At the RPA@r²SCAN level, Al2 Pt1 Ti1 in P4/mmm, no. 123 shows a formation energy per atom of -0.7 eV/atom.
According to CHGNet 0.3.0 (machine-learned potential), Co1 Ge2 in Cmce, no. 64 (under uniaxial strain of +2% in the [100] direction) has a strain energy E_s of 1.132 meV per atom and a uniaxial stress σ (positive in tension) of 0.514 GPa.
According to DFT-PBEsol, As4 Ge1 S8 in F-43m, no. 216 has a theoretical electronic band gap of 0.7 eV.
According to DFT-PBEsol, Hf5 Pt3 in P-4m2, no. 115 (in the Ti5Pt3 lattice) has a density of states within about 0.2 eV of the Fermi energy of 0.544 states/eV per atom.
According to vdW-DF3-opt1, C8 Hf1 Si3 W4 in P3m1, no. 156 (remark: doubtful: it includes the strain energy of another functional's geometry) has a formation energy per atom of 0.3 eV/atom.
At the DFT-r2SCAN level, Cl8 Cs2 K1 Pb2 in P-1, no. 2 shows a mean atomic volume of 47 Å3/atom.
According to DFT-PBEsol, Hg1 Mg2 S2 Te1 in I-4m2, no. 119 has a formation energy per atom of -0.8 eV/atom.
At the vdW-DF level, ScHfIrCo in F-43m (+1% biaxial strain in the (110) plane) shows a density of states within about 0.2 eV of the Fermi energy of 0.609 states/eV per atom, an average Fermi velocity of 3.677 10⁵ m/s, a spin polarization around the Fermi energy of 8.65 % and a maximum spin magnetic moment on a single atom of 0.879 Bohr magnetons.
According to r²SCAN+rVV10, Al5 Ga1 N5 Sb1 in P3m1, no. 156 (+1.5% (0001) biaxial strain) has an a-axis lattice constant of 3.147 Å, a c-axis lattice parameter of 18.73 Å, a ρ_calc of 4.099 g cm⁻³, an average nearest-neighbour interatomic distance of 1.984 Å, a shortest Sb nearest-neighbour distance of 2.768 Å and a distance from Sb to its farthest first-shell neighbor of 3.147 Å.
According to DFT (LDA), Cu3 Te4 Zn1 in P-43m, no. 215 has a formation energy per atom of -0.1 eV/atom.
At the r²SCAN+D3(BJ) level, C17H15NS4 in P1, no. 1 (remark: doubtful: the cell isn't fully relaxed) shows a min. optical phonon freq. at Γ (imag. as negative) of 52.04 cm⁻¹, a mean electronic dielectric constant ε_∞ of 3.870 and a directionally averaged long-wavelength refractive index of 1.967.
At the PET-OMat-S (machine-learned potential) level, Nb6MgPd3 in Amm2 shows a min. optical phonon freq. at Γ (imag. as negative) of 51.94 cm⁻¹.
At the DFT-PBEsol level, Bi2 C2 Ga1 In1 O2 in P3m1, no. 156 (remark: doubtful) shows an effective mass of electrons of 0.19 m0.
At the DFT-HSE06 level, As3 In4 N1 in P3m1, no. 156 (under uniaxial strain of +3% in the [0001] direction) shows a density of states within about 0.2 eV of the Fermi energy of 0.071 states/eV per atom, a strain energy E_s of 7.437 meV per atom and a uniaxial stress σ (positive in tension) of 3.193 GPa.
At the MS1 level, Hg5 Mg1 Se1 Te5 in P3m1, no. 156 (under uniaxial strain of -2.25% in the [1-100] direction) shows a mean atomic volume of 33 Å3/atom.
According to optB86b-vdW, Hf2AlC MAX phase in P63/mmc has a theoretical electronic band gap of 0.0 eV.
According to r²SCAN+D4, I4 Sb4 Se3 Te1 in P3m1, no. 156 has a theoretical electronic band gap of 1.3 eV.
According to DFT-HSE06, As1 K2 Li1 in Cmcm, no. 63 has a mean atomic volume of 31 Å3/atom.
At the DFT-r2SCAN level, As2 Ba1 Mg1 O1 Sr2 in I4mm, no. 107 shows a mean atomic volume of 27 Å3/atom.
At the DFT (LDA) level, Br1 C5 Cl2 I2 N1 in P2_1/c, no. 14 shows a bulk modulus of 15 GPa.
According to DFT-HSE06, Al1 Ga2 N3 in F222, no. 22 has a mean atomic volume of 11 Å3/atom.
According to DFT-PBEsol, Co1 Ni3 Pd1 in Imm2, no. 44 (under uniaxial strain of +1.2% in the [001] direction) has a magnetization M of 0.8 μB/atom.
At the PET-OMat-S (machine-learned potential) level, Al3 As4 In2 Sb1 in Imm2, no. 44 (in the Ga2Al3As4Sb lattice) shows a Voigt–Reuss–Hill shear modulus of 28.31 GPa, an E_Hill of 75.92 GPa, a Poisson's ratio (Voigt–Reuss–Hill average) of 0.341, a longitudinal wave velocity of the polycrystalline aggregate of 4.899 km s⁻¹, a transverse sound velocity v_t of the polycrystalline aggregate of 2.406 km s⁻¹ and a Debye temperature Θ_D from the average sound velocity of 275.6 K.
At the OFR2 level, Ni1 O1 Te1 in P4/nmm, no. 129 shows a mean atomic volume of 18 Å3/atom.
According to DFT-PBEsol, Co4 Fe3 Ni3 in P3m1, no. 156 (remark: doubtful) has a density of states within about 0.2 eV of the Fermi energy of 1.075 states/eV per atom, a spin polarization around the Fermi energy of -36.57 % and a maximum spin magnetic moment on a single atom of 1.700 Bohr magnetons.
Experiment gives unstrained Al4 C4 Si1 (P63mc) a volume of 11.20 Å³/atom (298 K, diffraction). At the DFT-PBEsol level, Al4 C4 Si1 in P6_3mc, no. 186 (under uniaxial strain of -2% in the [0001] direction) shows a mean atomic volume of 11 Å3/atom.
According to DFT-PBEsol, Ca1 La4 O8 Sr1 in Amm2, no. 38 has a theoretical electronic band gap of 2.6 eV.
At the PET-OMat-S (machine-learned potential) level, Al7 Ni1 Rh2 Ru4 in C2/m, no. 12 (remark: without LO-TO splitting) shows an ω_max(Γ) of 362 cm⁻¹.
At the DFT-HSE06 level, C4 Cu2 K1 Rb1 in P-4m2, no. 115 shows an effective mass of electrons of 0.47 m0.
According to MS-PBEl, O1 Ti3 in R32, no. 155 (pressurized to 2 GPa) has a density of states within about 0.4 eV of the Fermi energy of 0.676 states/eV per atom.
According to revTPSS, K2 Pd1 S2 in Cmc2_1, no. 36 (remark: doubtful) has a hole effective mass (harmonic mean over directions) of 1.572 m0.
According to DFT (LDA), Ag2 Cs3 K1 P2 in Pm, no. 6 has a formation energy per atom of -0.4 eV/atom.